Computed values

Calculations on stannite-type Ag₂S₄SnZn with DFT-PBEsol yield a volume per atom of 22.2 A^3/atom. With MS1, we obtain for Bi (Pnma, No. 62) (remark: doubtful) a volume per atom of 33.6 A^3/atom. As measured, Bi (R-3m) has a volume of 35.38 Å³/atom (diffraction). Calculations on Zn4S2SeTe (C2) with hybrid DFT (HSE06) yield a volume per atom of 22.8 A^3/atom. With hybrid DFT (HSE06), we obtain for HfO₄Si (F4̄3m, No. 216) (remark: doubtful) a volume per atom of 22.9 A^3/atom. In the lab, HfO4Si (I41/amd) shows a volume of 10.73 Å³/atom (diffraction). With BLYP+D3, we obtain for CClN (I4mm) (at 3 GPa) a volume per atom of 18.8 A^3/atom. Experiment gives CClN (Pmmn) at ambient pressure a volume of 21.63 Å³/atom (diffraction). Calculations on ordered GaSb₀.₅As₀.₅ (P1, No. 1) (Cm site ordering, fraction of unlike pairs = 58%) with DFT (r2SCAN) yield a volume per atom of 25.7 A^3/atom. With MS-PBEl, we obtain for Ba₂SSeTe₂Zr (Immm, No. 71) a volume per atom of 33.7 A^3/atom. With DFT (LDA), we obtain for FHLa₂Se₂ (P6̄m2, No. 187) a volume per atom of 19.3 A^3/atom. With rev-vdW-DF2, we obtain for ReMo2S3Se3 (P3m1) a volume per atom of 18.9 A^3/atom. Calculations on cesium scandium iodide (Cs₂ScI₅) (P4/mmm, No. 123) with DFT (r2SCAN) yield a volume per atom of 50.9 A^3/atom. With DFT (r2SCAN), we obtain for brookite O₂Ti a volume per atom of 10.8 A^3/atom. Experimentally, it has a volume of 10.72 Å³/atom (diffraction). Calculations on Pb5Sn3 (P4/mmm) with PET-OMat-S (machine-learned potential) yield a volume per atom of 30.6 A^3/atom. Calculations on R-Nb₂O₅ (+0.75% isotropic strain within the (100) plane) with PET-MAD-S 1.6 (machine-learned potential) yield a volume per atom of 14.1 A^3/atom. Measurements on unstrained Nb2O5 (C2/m) find a volume of 14.64 Å³/atom (diffraction). With optB88-vdW, we obtain for hafnium zirconium nitride (Hf₄ZrN₄) (I4/m, No. 87) a volume per atom of 13.0 A^3/atom. With DFT-PBEsol, we obtain for D019 Co₃Pt (P6₃/mmc, No. 194) (parallel spin alignment) a volume per atom of 11.7 A^3/atom. With LAK, we obtain for D022 Al₃Ta a volume per atom of 15.9 A^3/atom. Experiment gives it a volume of 15.75 Å³/atom (293 K, diffraction). Calculations on vanadium carbide (V₂C) (I4/mcm, No. 140) with PET-OMAD-S (machine-learned potential) yield a volume per atom of 9.6 A^3/atom. Experiment gives V2C (Pbcn) a volume of 10.99 Å³/atom (diffraction). With DFT (LDA), we obtain for B2 AgSc (+1% isotropic strain within the (001) plane) a volume per atom of 18.7 A^3/atom. In experiments on unstrained AgSc (Pm-3m), the volume is 19.86 Å³/atom (diffraction). With DFT-PBEsol, we obtain for calcium cobalt germanide (CaCoGe) (P4/nmm, No. 129) (under 6 GPa pressure) a volume per atom of 16.9 A^3/atom. With DFT-PBEsol, we obtain for zirconium telluride (Zr₅Te₄) (I4/m, No. 87) a volume per atom of 24.3 A^3/atom. Experiment gives it a volume of 24.74 Å³/atom (293 K, diffraction). With DFT-PBEsol, we obtain for cesium iridium fluoride (CsIrF₆) (R3̄m, No. 166) (+1.5% uniaxial strain parallel to [0001]) a volume per atom of 18.5 A^3/atom. With DFT-PBEsol, we obtain for CHf₆N₂ (P3̄1m, No. 162) a volume per atom of 15.4 A^3/atom. Calculations on CdO₈S₂Sr (R3̄, No. 148) with DFT-PBEsol yield a volume per atom of 12.5 A^3/atom. With DFT (r2SCAN), we obtain for uranium vanadium carbide (UVC₂) (Pnma, No. 62) a volume per atom of 11.9 A^3/atom.